First-principles data

At the DFT (r2SCAN) level, demicheleite-(I) (bismuth thioiodide) (Pnma, No. 62) shows a unit-cell parameter a of 8.775 Å, a b of 4.200 Å and a unit-cell edge length c of 10.686 Å. When BiSI (Pnma) is measured, a = 8.516, b = 4.176, c = 10.264 Å (powder, 300 K, synchrotron XRD, on the paper's own axes). According to vdW-DF2, PtS (P42/mmc) has a unit-cell parameter a of 3.623 Å and a unit-cell edge length c of 6.326 Å. Experiment gives it a = 3.47, c = 6.11 Å (cooperite, tetragonal).